olivine Co2SiO4 | BEEF-vdW | lattice constant a: 10.424 Å | lattice constant b: 6.049 Å | lattice constant c: 4.851 Å; vs experimental value: a = 10.3, b = 6.003, c = 4.782 Å (300 K, diffraction, on the paper's own axes)
stage-1 RbC8 | revPBE+D3 | lattice constant a: 4.972 Å | lattice constant b: 8.612 Å | lattice constant c: 22.407 Å; vs experimental value: a = 4.926, b = 8.532, c = 22.471 Å (X-ray diffraction, on the paper's own axes)
portlandite Ca(OH)2 | DFT (PBEsol) | lattice constant a: 3.559 Å; vs experimental value: a = 3.584, c = 4.896 Å (CdI2 type)
SiS2-type BeCl2 | BLYP (remark: it relaxed far from the starting structure) | lattice constant a: 9.706 Å | lattice constant b: 17.531 Å | lattice constant c: 5.339 Å; vs experimental value: a = 5.285, b = 9.807, c = 5.227 Å (diffraction, on the paper's own axes)